Simulation summary

Formula & Space group & Functional & Result & measured \\
\hline
stannite Cu$_2$HgSnSe$_4$ & I-42m & HSE06 & theoretical least direct gap 0.30 eV; theoretical band gap with spin-orbit coupling 0.22 eV & band gap = 0.17 eV (tetragonal), band gap = 0.17 eV (stannite, 300 K, direct) \\
Tl6W2TeO18 & P321 & HSE06 & theoretical least direct gap 1.95 eV; theoretical band gap with spin-orbit coupling 1.95 eV & - \\
Cu2GaAlTe4 & I-4 & HSE06 & theoretical least direct gap 1.68 eV; theoretical band gap with spin-orbit coupling 1.42 eV; density 5.51 g/cm³; energy above competing phases 0 meV/atom & Cu2GaAlTe4 (alloy, I-42d): band gap = 1.42 eV (nanostructure), band gap = 1.45 eV (nanostructure) \\
Na$_2$HfGeO$_5$ & Cmc2$_1$ & HSE06 & theoretical least direct gap 5.14 eV & - \\
CuAl3P2Se2 & P-4m2 & HSE06 & theoretical least direct gap 1.90 eV; theoretical band gap with spin-orbit coupling 1.86 eV & - \\
Ti$_4$SnO$_{10}$ & P-1 & HSE06 & theoretical least direct gap 3.45 eV; theoretical band gap with spin-orbit coupling 3.45 eV & - \\
BN & R3m & HSE06 & theoretical least direct gap 8.98 eV & BN (hexagonal (layered), P63/mmc): smallest direct gap = 6.42 eV (film, 300 K, photocurrent excitation spectroscopy) \\
Cs$_2$TlInBr$_6$ & P2$_1$/c & HSE06 & theoretical least direct gap 3.23 eV; theoretical band gap with spin-orbit coupling 2.47 eV & - \\
Ba3Zn2Sc2As2O5 & I4/mmm & HSE06 & theoretical least direct gap 1.18 eV; theoretical band gap with spin-orbit coupling 1.06 eV; density 5.74 g/cm³; energy above competing phases -37 meV/atom & - \\
magnesium boronitride (Mg$_3$BN$_3$) & P4/mmm & HSE06 & theoretical least direct gap 1.54 eV & - \\
germanium(IV) oxide (GeO$_2$) & I4/m & HSE06 & theoretical least direct gap 4.22 eV; density 5.89 g/cm³; energy above competing phases 29 meV/atom & GeO2 (argutite, P42/mnm): density = 6.28 g/cm³ (from X-ray cell); GeO2 (rutile, P42/mnm): band gap = 4.68 eV (10 K, optical absorption) \\
Ba2AlNbO6 & Fm-3m & HSE06 & theoretical least direct gap 4.60 eV; theoretical band gap with spin-orbit coupling 4.57 eV; density 6.48 g/cm³; energy above competing phases 29 meV/atom & - \\
PbTa$_2$N$_2$Cl$_6$ & C2/m & HSE06 & theoretical least direct gap 3.39 eV; theoretical band gap with spin-orbit coupling 3.21 eV & - \\
MgMo2O7 & P21/c & HSE06 & theoretical least direct gap 5.11 eV & - \\
Ba$_3$Ge$_2$O$_4$ & R-3m & r2SCAN+rVV10 & theoretical least direct gap 0.32 eV & - \\
Lu$_2$YScC$_3$ & P222$_1$ & HSE06 & theoretical least direct gap 1.09 eV; theoretical band gap with spin-orbit coupling 1.07 eV & - \\
GdMg$_3$Be(BF$_4$)$_7$F$_4$ & P1 & HSE06 & theoretical least direct gap 8.76 eV & - \\
KSnF3 & P-1 & HSE06 & theoretical least direct gap 4.24 eV; theoretical band gap with spin-orbit coupling 4.14 eV & - \\
GdY2Sc3O6(O2)3 & Cm & HSE06 & theoretical least direct gap 5.54 eV & - \\
RhTaO$_4$ & Pnc2 & HSE06 & theoretical least direct gap 2.88 eV; theoretical band gap with spin-orbit coupling 2.62 eV & - \\
TiZnAl$_5$As$_7$ & P1 & HSE06 & theoretical least direct gap 1.93 eV & - \\
CsTaS3 & P21 & HSE06 & theoretical least direct gap 1.21 eV & - \\
calcium pyroantimonate (Ca$_2$Sb$_2$O$_7$) & Imma & HSE06 & theoretical least direct gap 4.16 eV; density 5.19 g/cm³; energy above competing phases -70 meV/atom & - \\
Mg3HfTa6O20 & P2/c & HSE06 & theoretical least direct gap 5.94 eV; density 8.03 g/cm³; energy above competing phases 3 meV/atom & - \\